Computed values

rev-vdW-DF2 gives trigonal Cd1 Ge2 I6 (P$\bar{3}$m1) a lattice constant a of 4.244 Å, a lattice constant c of 20.72 Å, a density of 5.236 g/cm³ and a mean distance to the nearest neighbour of 3.016 Å.

SevenNet-0+D3(BJ) (machine-learned potential) gives CsCu2Cl3 (Cmcm) (remark: doubtful: it relaxed to a cell whose proportions differ from the given one's by over 8%) a volume of 24.8 Å³/atom. In experiments on CsCu2Cl3 (Cmcm), the volume is 26.32 Å³/atom (diffraction).

LDA gives monoclinic ordered Ge$_{0.5}$Si$_{2.5}$N$_4$ (Pm) (+1.5% (001) biaxial strain, out-of-plane dimension fixed) a calculated smallest direct gap of 3.726 eV.

GGA-PBEsol predicts that orthorhombic intermetallic Co$_3$NiAl$_2$ (Amm2) has a net moment of 0.63 μB/atom.

GGA-PBEsol predicts that rhombohedral Ge1 Li2 S6 W1 (R3) has a volume of 18.9 Å³/atom.

MACE-MPA-0 (machine-learned potential) predicts that hexagonal rubidium gold telluride RbAuTe$_2$ (P6$_3$/mmc) (lattice fixed to that of RbYTe$_2$) (remark: without LO-TO splitting) has a top optical phonon of 116 cm-1.

PBE+SOC predicts that orthorhombic titanium niobium silicide TiNbSi$_2$ (Cmmm) (+2.4% (001) biaxial strain, out-of-plane dimension fixed) has a calculated band gap of 0.00 eV.

Stillinger-Weber (force field) predicts that rhombohedral ordered CdS$_{0.5}$Se$_{0.5}$ (R3m) ((0001)-plane biaxial strain: -1%) (remark: without LO-TO splitting) has a top optical phonon of 367 cm-1.

AM05 gives tetragonal As1 Bi1 Ga2 (P$\bar{4}$m2) ((110)-plane biaxial strain: -0.75%) a lowest optical phonon at the zone centre (negative if imaginary) of 46.13 cm⁻¹.

PBE+D3(BJ) predicts that monoclinic hafnium(IV) chloride (P2/c) ((001)-plane biaxial strain: +1.5%) has an energy relative to the unstrained cell of 0.304 meV/atom and a mean in-plane stress, positive in tension of 0.262 GPa.

r2SCAN+D3(BJ) gives tetragonal ordered Na$_2$S$_{0.5}$Se$_{0.5}$ (P4/mmm) ((001)-plane biaxial strain: -2%) a mean electron mass of 0.29 m_e.

PET-OMAD-S (machine-learned potential) gives rhombohedral calcium subnitride (R$\bar{3}$m) (under an applied pressure of 4.5 GPa) a volume of 21.0 Å³/atom. In the lab, Ca2N (R-3m) at ambient pressure shows a volume of 24.02 Å³/atom (298 K, diffraction).

AM05 gives rhombohedral C1 O1 V2 (R$\bar{3}$m) (remark: doubtful: it includes the strain energy of another functional's geometry) an energy of formation of -1.20 eV/atom.

PET-OMat-S (machine-learned potential) predicts that rhombohedral N4 Si2 Zr1 (R3m) ((0001)-plane biaxial strain: +2.4%) has an energy relative to the unstrained cell of 16.03 meV/atom and a mean in-plane stress, positive in tension of 7.701 GPa.

PET-OMAD-S (machine-learned potential) predicts that rhombohedral C2 Nb1 Si1 (R3m) has a volume of 12.2 Å³/atom.

r2SCAN+rVV10 gives diamond cubic elemental silicon (Fd$\bar{3}$m) (under an applied pressure of 1.5 GPa) a calculated smallest direct gap of 2.756 eV. Experiment gives Si (Fd-3m) at ambient pressure a smallest direct gap of 3.3 eV (298 K).

MACE-MPA-0 (machine-learned potential) gives Li2MnCoAs2 (P-4m2) (-2.4% biaxial strain in the (001) plane) an energy relative to the unstrained cell of 8.072 meV/atom and a mean in-plane stress, positive in tension of -3.791 GPa.

GGA-PBEsol gives L12 NiPt$_3$ (Pm$\bar{3}$m) (remark: not the ground state) a volume of 14.0 Å³/atom.

rev-vdW-DF2 gives ZnGeO2 (Cmc21) a longest distance from Ge to its first shell of neighbours of 1.893 Å.

PW91 gives trigonal thallium gold sulfide Tl$_4$Au$_6$S$_5$ (P31m) a mean electron mass of 0.32 m_e.

rigid-ion Morse (force field) gives monoclinic Ge1 O6 Ti2 (C2) (remark: doubtful) a shear modulus (Hill average) of 18.60 GPa, a Young's modulus (Hill average) of 52.44 GPa, a Poisson's ratio (Hill average) of 0.410, a longitudinal speed of sound in a polycrystal of 6.782 km/s, a transverse speed of sound in a polycrystal of 2.654 km/s and an elastic Debye temperature of 338.9 K.

PET-OMAD-S (machine-learned potential) predicts that orthorhombic intermetallic TiMo (Cmmm) (+3.38% shear, axes [100] and [010]) has a lowest optical phonon at the zone centre (negative if imaginary) of 176.6 cm⁻¹.

HSE06@PBE predicts that B3 aluminium arsenide ((001)-plane biaxial strain: -2%) has a calculated smallest direct gap of 2.903 eV. In the lab, unstrained AlAs (zincblende, F-43m) shows a smallest direct gap of 3.0 eV.

GGA-PBEsol gives trigonal intermetallic Au$_2$In$_6$Sn (P$\bar{3}$m1) (P3m1 configuration, 17% heteroatomic pairs) a volume of 25.3 Å³/atom.

TPSS gives Zr2HfTiO8 (P1) (+1% biaxial strain in the (100) plane) a mean electron mass of 2.67 m_e.

GGA-PBE gives tetragonal indium aluminum antimonide In$_2$AlSb$_3$ (I$\bar{4}$m2) (remark: doubtful) an elastic constant C44 of 27.18 GPa, a Poisson's ratio (Hill average) of 0.277, a Vickers hardness (empirical estimate) of 3.124 GPa, a longitudinal speed of sound in a polycrystal of 3.652 km/s, a transverse speed of sound in a polycrystal of 2.030 km/s and an elastic Debye temperature of 207.2 K.

GGA-PBE gives ZnCdSn2O6 (Cm) (on the lattice of ZnCuSn2O6) a mean distance to the nearest neighbour of 2.021 Å and a mean distance from the Cd site to its 4 nearest neighbours of 2.188 Å.

LDA predicts that YScGaN3 (P3m1) has a hole mass (harmonic mean over directions) of 0.670 m_e, a shear modulus (Hill average) of 88.78 GPa, a Young's modulus (Hill average) of 233.3 GPa, an elastic constant C11 of 367.7 GPa and an elastic constant C12 of 150.3 GPa.

PBE+D3 predicts that monoclinic Cd2 S3 Se1 Zn2 (Pm) has a calculated band gap of 0.90 eV.

GGA-PBEsol gives zinc-blende CdTe (F-43m) (-1% uniaxial strain along [111]) (remark: without LO-TO splitting) a top optical phonon of 143 cm-1. In the lab, unstrained CdTe (F-43m) shows a highest zone-centre phonon of 141 cm⁻¹ (Raman scattering).

PET-MAD-S 1.6 (machine-learned potential) predicts that orthorhombic gallium aluminum oxide GaAlO$_3$ (Imma) (under an applied pressure of 9 GPa) has a volume of 8.8 Å³/atom.

GGA-PBE gives CuAl2-type chromium diantimonide (ferromagnetic (100) sheets with alternating magnetization) a density of states within about 0.4 eV of the Fermi level of 0.826 states/eV per atom and a largest spin moment on one atom of 1.954 μB. As measured, CrSb2 (marcasite, Pnnm) has an ordered moment of 1.94 μB (for Cr, neutron diffraction).